{"compound": "Fe₄Zn₃", "system": "slab cut parallel to the (001) plane, ~10 Å thick ({100} of the parent cubic lattice), outermost Zn replaced by Ag", "method": "WC", "net magnetic moment [μB per atom]": 1.35}
{"compound": "Ta6Co7", "space_group": "R-3m", "system": "(10-11) surface, 4.1 Å film", "method": "HSE06", "remark": "doubtful: it includes the strain energy of another functional's geometry", "surface energy [J/m²]": 3.15}
{"compound": "MgZrNi₂", "system": "slab cut parallel to the (110) plane, t ≈ 9 Å, outermost Mg atoms replaced with Al", "method": "r2SCAN", "computed band gap [eV]": 0.00}
{"compound": "TaCo2Ga", "space_group": "Fm-3m", "system": "(110) surface, 6.2 Å film", "method": "PBEsol", "work function [eV]": 4.64}
{"compound": "K₂HfH₆", "space_group": "No. 189", "method": "r2SCAN", "mean electron effective mass [electron masses]": 1.47}
{"compound": "HfNi₂As₂ (112̄0)", "space_group": "No. 164", "system": "7.9 Å thin film", "method": "HSE06", "density of states within about 0.2 eV of the Fermi level [states/eV per atom]": 0.341}
{"compound": "brownmillerite Ba₂In₂O₅", "lab value": "optical gap = 2.94 eV (at an unstated temperature, by diffuse reflectance spectroscopy, on a polycrystal)", "method": "vdW-DF-C09", "computed widest gap near the Fermi level [eV]": 0.929, "computed gap between filled and empty levels [eV]": 0.929}
{"compound": "AgBS₂ (001)", "space_group": "No. 4", "system": "14.2 Å thin film", "method": "HISS", "electron affinity [eV]": 3.90}
{"compound": "RhAg₈", "space_group": "No. 139", "method": "HSE12s", "density of states within about 0.2 eV of the Fermi level [states/eV per atom]": 0.278}
{"compound": "TaTe₂Br₂ (010)", "space_group": "No. 12", "system": "12.5 Å thin film", "method": "r2SCAN", "work function [eV]": 5.73}
{"compound": "Li₂IrSi₃", "space_group": "No. 194", "system": "neutral N interstitial defect, 36-atom supercell, referenced to the pure elements", "method": "LDA", "remark": "doubtful: it includes the strain energy of another functional's geometry", "formation energy [eV]": -0.57}
{"compound": "MnSi₂ (001)", "space_group": "No. 139", "system": "11.0 Å thin film", "method": "LDA", "density of states within about 0.2 eV of the Fermi level [states/eV per atom]": 0.651, "spin polarisation near the Fermi level [%]": 29.01, "largest spin moment on one atom [μB]": 0.819, "magnetocrystalline anisotropy (positive for an easy axis) [meV/atom]": 0.003, "magnetocrystalline anisotropy per area of the film (positive for an easy axis) [mJ/m²]": 0.042, "orbital moment of the most magnetic element [μB]": 0.003}
{"compound": "Cd₃Zn₂Se₂Te₃ (100)", "space_group": "No. 44", "system": "8.7 Å thin film", "method": "MS-B86bl", "ionization potential [eV]": 5.21}
{"compound": "MoCr (001)", "space_group": "No. 227", "system": "12.0 Å thin film", "method": "WC", "remark": "doubtful", "largest spin moment on one atom [μB]": 3.200}
{"compound": "Y₂Ni₆AlTl₃", "space_group": "No. 12", "method": "PBEsol", "density of states within about 0.4 eV of the Fermi level [states/eV per atom]": 0.856, "energy of mixing from YNi3Al2 and YNi3Tl2 in the Cmmm structure [meV/atom]": 3.461}
{"compound": "Ba₅Ga₅Sn", "space_group": "No. 187", "system": "Si replacing Ga (3-fold site), 1-in-20 replacement", "method": "rev-vdW-DF2", "remark": "doubtful: it includes the strain energy of another functional's geometry", "substitution energy [eV]": 0.38}
{"compound": "NaMn₃O₆", "space_group": "No. 12", "method": "SevenNet-0 (machine-learned potential)", "volume [Å³ per atom]": 13.2}
{"compound": "Zr₃CoSi₃", "space_group": "No. 12", "method": "r2SCAN", "lattice constant a [Å]": 9.952, "lattice constant b [Å]": 3.842, "lattice constant c [Å]": 12.82}
{"compound": "In₈Te₃Se₄S", "space_group": "No. 6", "method": "PBEsol0+SOC", "computed widest gap near the Fermi level [eV]": 1.508, "computed gap between filled and empty levels [eV]": 1.508}
{"compound": "Ni₅Si", "space_group": "No. 65", "method": "PBEsol+DMFT", "largest lasting moment of a d shell in the paramagnet [μB]": 0.153, "largest instantaneous moment of a d shell [μB]": 1.015, "mass enhancement of the quasiparticles": 1.654}
{"compound": "La₂AlSi", "space_group": "No. 38", "method": "PET-OMAD-S (machine-learned potential)", "lowest optical phonon at the zone centre (negative if imaginary) [cm⁻¹]": 91.10}
{"compound": "YNb₂B₆", "space_group": "No. 191", "method": "PET-OMat-S (machine-learned potential)", "elastic constant C44 [GPa]": 224.8, "Poisson's ratio (Hill average)": 0.155, "longitudinal speed of sound in a polycrystal [km/s]": 8.957, "transverse speed of sound in a polycrystal [km/s]": 5.722, "elastic Debye temperature [K]": 867.3}
{"compound": "ikunolite (Bi₄S₃)", "space_group": "No. 166", "system": "neutral vacancy on the S sublattice (6-fold site), 28-atom supercell", "method": "r2SCAN+D3(BJ)", "mean outward shift of the defect site's first shell of neighbours [Å]": -0.100, "largest shift of a host atom [Å]": 0.175}
{"compound": "Au2Ga5", "system": "(001) film, about 10 Å thick (on the ordered crystal's own axes), with Cu for the outermost Au", "method": "HSE06", "remark": "doubtful", "density of states within about 0.2 eV of the Fermi level [states/eV per atom]": 0.229}